Computed values

mBJ gives Zn2GaAl3O8 (R-3m) a m$_{e}$* of 0.40 m₀. PBEsol gives alpha-F$_{3}$Ga (remark: without LO-TO splitting) a maximum zone-center phonon frequency (no LO-TO splitting) of 640 cm^-1. WC gives O$_{2}$Si (Fd$\bar{3}$m) a computed smallest direct gap of 5.580 eV. In experiments on O2Si (P42/mnm), the optical gap is 8.75 eV (single crystal, 290 K, optical absorption threshold). r²SCAN gives zinc-blende Si$_{0.5}$Ge$_{0.5}$ (F$\bar{4}$3m) a ΔE$_{f}$ of 0.02 eV/atom. PBEsol predicts that intermetallic AuCuSn$_{8}$ (C222) (+2% [100] uniaxial strain, lateral dimensions fixed) (remark: doubtful) has an average DOS within approximately ±0.2 eV of the Fermi level of 0.475 states/eV per atom. r²SCAN+rVV10 gives BInN$_{2}$ (P$\bar{6}$m2) (at the lattice parameters of GaBN$_{2}$) an average DOS within approximately ±0.2 eV of the Fermi level of 0.159 states/eV per atom and an average Fermi velocity of 3.590 10⁵ m/s. PBE predicts that beta-ClCu has an atomic volume of 20.0 Å3/atom. Experimentally, it has a volume of 21.25 Å³/atom (diffraction). GFN1-xTB (tight binding) gives As$_{2}$B$_{4}$PSb (P$\bar{4}$2m) (remark: without LO-TO splitting) a maximum zone-center phonon frequency (no LO-TO splitting) of 748 cm^-1. PBE+rVV10L predicts that a sheet of Mo2SSe3 (+0.75% biaxial strain in its plane) (remark: doubtful) has an ionization potential (IP) of 5.35 eV. HSE06@PBE predicts that AlAs$_{5}$Ga$_{6}$P$_{2}$ (Cm) (-0.5% [100] uniaxial strain) (remark: doubtful: the k-mesh, or the interpolation on it, may be too coarse) has a computed band gap E$_{g}$ of 1.47 eV. PBEsol gives AuCuAs (gold copper arsenide) (P4/nmm) an atomic volume of 16.5 Å3/atom. PBEsol predicts that an atomically thin sheet of HfSSe has an electron affinity of 5.06 eV.